Benchmark for Ge(SeO3)2 (P21/c)

Band gap
- calculated, HSE06@PBE: 5.69 eV
- calculated, mBJ: 5.71 eV
- calculated, TASK: 5.45 eV
- calculated, r²SCAN: 4.74 eV
- calculated, HSE06: 5.83 eV
- calculated, HSE06+D3: 5.99 eV
- calculated, r2SCAN+D3(BJ): 4.82 eV
- calculated, GW (G0W0 from r2SCAN): 6.83 eV
- calculated, LDA: 3.96 eV
- calculated, RPBE: 3.14 eV
- calculated, PBEsol: 4.01 eV
- calculated, PBE: 3.60 eV
- calculated, PBE0+D3(BJ)-ATM: 5.47 eV
- calculated, PBE+D3(BJ): 4.06 eV
- measured: 5.27 eV (powder, optical diffuse reflectance)

Density
- calculated, r2SCAN+D4: 4.35 g/cm³
- calculated, HSE06+D3: 4.42 g/cm³
- calculated, r2SCANh: 4.28 g/cm³
- calculated, r²SCAN: 4.257 g/cm³
- calculated, PBE: 4.31 g/cm³
- calculated, HSE06: 4.2 g/cm³
- measured: 4.336 g/cm³ (α, monoclinic, single crystal, X-ray density from lattice parameters)